Simulation summary

1. HfZrGe$_2$O$_8$ (I$\bar{4}$m2, tetragonal): DFT-PBEsol unit-cell parameter a 6.678 Å, lattice parameter c 6.253 Å, crystallographic density D$_x$ 6.467 g/cm3, mean nearest-neighbour distance 1.811 Å
2. rocksalt niobium monocarbide: DFT-PBE unit-cell parameter a 4.483 Å, crystallographic density D$_x$ 7.736 g/cm3, mean nearest-neighbour distance 2.241 Å, shortest Nb–neighbor distance in the first coordination shell 2.241 Å, distance from niobium to the furthest atom in its first coordination sphere 2.241 Å [expt.: a = 4.458 Å (fcc), density 7.78 g/cm³ (theoretical density)]
3. MgZr$_2$TiBi$_2$ (Immm, orthorhombic): DFT-PBE unit-cell parameter a 4.170 Å, b lattice parameter 4.446 Å, lattice parameter c 14.92 Å, crystallographic density D$_x$ 8.073 g/cm3, mean nearest-neighbour distance 2.992 Å, shortest Ti–neighbor distance in the first coordination shell 3.048 Å
4. ordered GaSe$_{0.5}$S$_{0.5}$ (P$\bar{6}$m2, hexagonal), biaxially strained by -1% in the (0001) plane: PBE+D3(BJ) unit-cell parameter a 3.645 Å, lattice parameter c 15.70 Å, crystallographic density D$_x$ 4.604 g/cm3, mean nearest-neighbour distance 2.398 Å, shortest S–neighbor distance in the first coordination shell 2.358 Å, distance from sulfur to the furthest atom in its first coordination sphere 2.358 Å
5. Mg$_2$ScPO$_2$ (I4/mmm, tetragonal): DFT (r2SCAN) unit-cell parameter a 3.839 Å, lattice parameter c 11.03 Å, crystallographic density D$_x$ 3.197 g/cm3, mean nearest-neighbour distance 2.153 Å, shortest O–neighbor distance in the first coordination shell 2.011 Å, distance from oxygen to the furthest atom in its first coordination sphere 2.159 Å
6. LaAgO$_2$ (P6$_3$/mmc, hexagonal): DFT-PBE unit-cell parameter a 3.836 Å, lattice parameter c 12.36 Å, crystallographic density D$_x$ 5.876 g/cm3, mean nearest-neighbour distance 2.151 Å, shortest La–neighbor distance in the first coordination shell 2.446 Å, distance from lanthanum to the furthest atom in its first coordination sphere 2.446 Å
7. LuTaO$_4$ (lutetium tantalate) (P$\bar{4}$m2, tetragonal), pressure: 10 GPa: DFT-PBE unit-cell parameter a 3.530 Å, lattice parameter c 5.255 Å, crystallographic density D$_x$ 10.64 g/cm3, mean nearest-neighbour distance 2.078 Å, shortest Lu–neighbor distance in the first coordination shell 2.141 Å, distance from lutetium to the furthest atom in its first coordination sphere 2.141 Å [expt.: LuTaO4 (phase not stated) at ambient pressure: density 9.75 g/cm³]
8. Ba$_2$ZrSnO$_6$ (P4/mmm, tetragonal), -1% uniaxial strain parallel to [001]: DFT-PBEsol unit-cell parameter a 4.184 Å, lattice parameter c 8.196 Å, crystallographic density D$_x$ 6.719 g/cm3, mean nearest-neighbour distance 2.235 Å, shortest Zr–neighbor distance in the first coordination shell 2.068 Å, distance from zirconium to the furthest atom in its first coordination sphere 2.092 Å
9. CsW$_2$Se$_6$ (Fd$\bar{3}$m, cubic): DFT-PBE unit-cell parameter a 13.28 Å, crystallographic density D$_x$ 5.532 g/cm3, mean nearest-neighbour distance 2.685 Å
10. NiAs-type NiBi (P63/mmc), -1.6% biaxial strain in the (11-20) plane: DFT-PBEsol unit-cell parameter a 4.075 Å, lattice parameter c 5.086 Å, crystallographic density D$_x$ 11.96 g/cm3, mean nearest-neighbour distance 2.609 Å, shortest Ni–neighbor distance in the first coordination shell 2.543 Å, distance from nickel to the furthest atom in its first coordination sphere 2.701 Å [expt.: unstrained NiBi (NiAs type, P63/mmc): a = 4.07, c = 5.36 Å (composition may deviate from nominal)]
11. AuCuSn2 (P3m1): DFT (r2SCAN) unit-cell parameter a 4.256 Å, lattice parameter c 15.87 Å, crystallographic density D$_x$ 9.962 g/cm3, mean nearest-neighbour distance 2.664 Å
12. ordered InP$_{0.6}$As$_{0.4}$ (R3m, rhombohedral): DFT-PBEsol unit-cell parameter a 4.216 Å, lattice parameter c 51.65 Å, crystallographic density D$_x$ 5.117 g/cm3, mean nearest-neighbour distance 2.568 Å, shortest P–neighbor distance in the first coordination shell 2.547 Å, distance from phosphorus to the furthest atom in its first coordination sphere 2.568 Å
13. Au$_3$Ag$_2$Sn (C2/m, monoclinic), biaxially strained by -1.5% in the (001) plane: DFT (r2SCAN) unit-cell parameter a 8.865 Å, b lattice parameter 4.874 Å, lattice parameter c 5.795 Å, crystallographic density D$_x$ 14.03 g/cm3, mean nearest-neighbour distance 2.837 Å, shortest Ag–neighbor distance in the first coordination shell 2.833 Å
14. double perovskite strontium copper tungstate, pressure: 10 GPa: DFT-PBE unit-cell parameter a 5.382 Å, lattice parameter c 8.270 Å, crystallographic density D$_x$ 7.191 g/cm3, mean nearest-neighbour distance 2.052 Å, mean distance d$_{avg}$ of the 6 nearest atoms from the Cu site 2.050 Å [expt.: Sr2CuWO6 (I4/m) at ambient pressure: a = 5.428, c = 8.413 Å (powder XRD)]
15. MgCdZnO$_3$ (P3m1, trigonal): DFT-PBE unit-cell parameter a 3.363 Å, lattice parameter c 8.419 Å, crystallographic density D$_x$ 5.036 g/cm3, mean nearest-neighbour distance 2.020 Å, shortest Cd–neighbor distance in the first coordination shell 2.181 Å, distance from cadmium to the furthest atom in its first coordination sphere 2.232 Å
16. La$_4$B$_2$N$_5$ (C2/m, monoclinic), -1.6% uniaxial strain parallel to [100]: DFT-PBEsol unit-cell parameter a 12.34 Å, b lattice parameter 3.665 Å, lattice parameter c 9.053 Å, crystallographic density D$_x$ 6.752 g/cm3, mean nearest-neighbour distance 1.927 Å, shortest La–neighbor distance in the first coordination shell 2.443 Å
17. Ba$_4$Hf$_3$VO$_{12}$ (P4/mmm, tetragonal): PBE+U unit-cell parameter a 4.170 Å, lattice parameter c 16.44 Å
18. Ag$_3$Cu$_3$Sn$_2$ (Pm, monoclinic): DFT-PBE unit-cell parameter a 5.201 Å, b lattice parameter 4.598 Å, lattice parameter c 5.728 Å, crystallographic density D$_x$ 9.113 g/cm3, mean nearest-neighbour distance 2.787 Å, cell angle beta (conventional cell) 91.20 °
19. AuHgSn$_8$ (C222, orthorhombic): DFT-PBE unit-cell parameter a 6.752 Å, b lattice parameter 12.04 Å, lattice parameter c 6.716 Å, crystallographic density D$_x$ 8.195 g/cm3, mean nearest-neighbour distance 2.931 Å, shortest Hg–neighbor distance in the first coordination shell 3.014 Å
20. In$_4$Ga$_2$P$_3$As$_3$ (Cm, monoclinic), biaxially strained by +3% in the (001) plane: DFT (LDA) unit-cell parameter a 18.42 Å, b lattice parameter 4.211 Å, lattice parameter c 8.053 Å, crystallographic density D$_x$ 5.015 g/cm3, mean nearest-neighbour distance 2.492 Å, shortest As–neighbor distance in the first coordination shell 2.467 Å
21. KSrCO3F (P-6m2), -2% biaxial strain in the (0001) plane: DFT-PBE unit-cell parameter a 5.221 Å, lattice parameter c 4.805 Å, crystallographic density D$_x$ 3.012 g/cm3, mean nearest-neighbour distance 1.851 Å, shortest Sr–neighbor distance in the first coordination shell 2.402 Å, distance from strontium to the furthest atom in its first coordination sphere 2.618 Å [expt.: unstrained KSrCO3F (P-6m2): a = 5.26, c = 4.696 Å (293 K, diffraction)]
22. CeAgCuGe2 (I-4m2), +0.5% biaxial strain in the (001) plane: DFT-PBE unit-cell parameter a 4.267 Å, lattice parameter c 10.65 Å, crystallographic density D$_x$ 7.828 g/cm3, mean nearest-neighbour distance 2.667 Å, shortest Ge–neighbor distance in the first coordination shell 2.471 Å, distance from germanium to the furthest atom in its first coordination sphere 2.566 Å
23. InAl2PAs2 (Imm2), -2.4% biaxial strain in the (010) plane: DFT-PBE unit-cell parameter a 4.009 Å, b lattice parameter 12.46 Å, lattice parameter c 5.666 Å, crystallographic density D$_x$ 4.101 g/cm3, mean nearest-neighbour distance 2.423 Å, shortest P–neighbor distance in the first coordination shell 2.368 Å
24. MgCr$_4$S$_8$ (R3m, rhombohedral), +4.5% uniaxial strain parallel to [11$\bar{2}$0]: DFT-PBE unit-cell parameter a 6.929 Å, lattice parameter c 17.06 Å, crystallographic density D$_x$ 3.348 g/cm3, mean nearest-neighbour distance 2.382 Å, shortest Mg–neighbor distance in the first coordination shell 2.498 Å, distance from magnesium to the furthest atom in its first coordination sphere 2.602 Å
25. moganite (silica), +2% uniaxial strain parallel to [001]: DFT (r2SCAN) unit-cell parameter a 13.88 Å, b lattice parameter 4.855 Å, lattice parameter c 8.898 Å, crystallographic density D$_x$ 2.587 g/cm3, mean nearest-neighbour distance 1.612 Å, shortest Si–neighbor distance in the first coordination shell 1.611 Å [expt.: unstrained SiO2 (amorphous, fused quartz fiber): density 2.2 g/cm³]
26. ordered Ta$_{0.5}$Nb$_{0.5}$Ru (I4/mmm, tetragonal), pressure: 10 GPa: DFT-PBE unit-cell parameter a 4.275 Å, lattice parameter c 6.734 Å, crystallographic density D$_x$ 12.85 g/cm3, mean nearest-neighbour distance 2.721 Å, shortest Nb–neighbor distance in the first coordination shell 2.721 Å, distance from niobium to the furthest atom in its first coordination sphere 3.367 Å
27. PtPdNi$_2$Ge$_4$ (Pm, monoclinic), -1% uniaxial strain parallel to [001]: DFT-PBE unit-cell parameter a 5.624 Å, b lattice parameter 3.622 Å, lattice parameter c 6.005 Å, crystallographic density D$_x$ 9.630 g/cm3, mean nearest-neighbour distance 2.443 Å, shortest Ni–neighbor distance in the first coordination shell 2.448 Å
28. InPS4 (I-4): DFT-PBEsol unit-cell parameter a 5.639 Å, lattice parameter c 8.964 Å, crystallographic density D$_x$ 3.192 g/cm3, mean nearest-neighbour distance 2.128 Å, shortest P–neighbor distance in the first coordination shell 2.056 Å, distance from phosphorus to the furthest atom in its first coordination sphere 2.056 Å [expt.: a = 5.6 Å (tetragonal), density 3.177 g/cm³ (tetragonal, calculated from X-ray cell)]
29. NaPb$_2$O$_6$I (Fm$\bar{3}$m, cubic): DFT-PBE unit-cell parameter a 8.275 Å, crystallographic density D$_x$ 7.741 g/cm3, mean nearest-neighbour distance 2.138 Å
30. Fe (I4/mmm), -0.5% biaxial strain in the (001) plane: DFT-PBE unit-cell parameter a 2.418 Å, lattice parameter c 3.716 Å, crystallographic density D$_x$ 8.534 g/cm3, mean nearest-neighbour distance 2.418 Å, shortest Fe–neighbor distance in the first coordination shell 2.418 Å, distance from iron to the furthest atom in its first coordination sphere 2.525 Å [expt.: unstrained Fe (Im-3m): density 7.86 g/cm³ (pure)]
31. Ti$_2$CoNi$_3$Si$_6$ (Amm2, orthorhombic), +3% uniaxial strain parallel to [001]: DFT-PBEsol unit-cell parameter a 3.818 Å, b lattice parameter 10.86 Å, lattice parameter c 7.930 Å, crystallographic density D$_x$ 5.040 g/cm3, mean nearest-neighbour distance 2.341 Å, shortest Ni–neighbor distance in the first coordination shell 2.335 Å
32. Cs$_3$CrF$_6$ (Fm$\bar{3}$m, cubic): PBE+U unit-cell parameter a 9.590 Å